Computed values

1. AgInTe2 [I-42d], (110) surface, 4.5 Å film: LDA calculated direct gap E_g,dir 1.570 eV; vs experiment: bulk AgInTe2 (I-42d): smallest direct gap = 1.12 eV (300 K, absorption)
2. LuCrO3 [Pnma]: PBEsol (remark: not the ground state) cell parameter a 5.494 Å, lattice constant b 7.426 Å, cell length c 5.123 Å, mass density 8.738 g/cm3, mean nearest-neighbour distance 2.010 Å, minimum atomic pair distance r_min 1.968 Å; vs experiment: a = 5.502, b = 7.481, c = 5.179 Å (orthorhombic perovskite (GdFeO3 type), 295 K, Pnma setting, neutron powder diffraction, on the paper's own axes)